1. C₈H₆N₂O₂S₄ (P1̄), pressurized to 0.5 GPa: HSE06+D3 volume 12.2 Å³/atom; vs experiment: C8H6N2O2S4 (P-1) at ambient pressure: volume = 12.81 Å³/atom (298 K, diffraction)
2. B₆As₅Sb (Pm), (100) biaxial strain, ε = -3%: GFN1-xTB (tight binding) volume 13.0 Å³/atom
3. Sn₃Bi₆Te₁₁Se (Cm): r2SCAN+rVV10 density 7.245 g/cm³, mean distance to the nearest neighbour 3.062 Å, lattice constant a 7.625 Å, lattice constant b 13.21 Å, lattice constant c 14.31 Å, β of the conventional cell 100.2 °
4. Mn₂FeCoC₄ (I4̄): optB86b-vdW net magnetic moment 0.12 μB/atom
5. Hg₅CrNi₂O₈ (P4/mmm): r2SCAN density 10.29 g/cm³, mean distance to the nearest neighbour 2.125 Å, lattice constant a 4.393 Å, lattice constant c 10.87 Å, mean distance from the Hg site to its 6 nearest neighbours 2.468 Å
6. NbIr₃ (P6₃/mmc): HISS+SOC volume 14.5 Å³/atom; vs experiment: NbIr3 (Pm-3m): volume = 14.72 Å³/atom (diffraction)
7. SrB₂PtO₆ (R3̄), biaxially strained by -3.6% in the (0001) plane, cell otherwise fixed: mBJ mean electron effective mass 1.98 m_e
8. Sn₂Si₅C₄Ge₃ (R3m), pressurized to 1 GPa: PBEsol volume 16.0 Å³/atom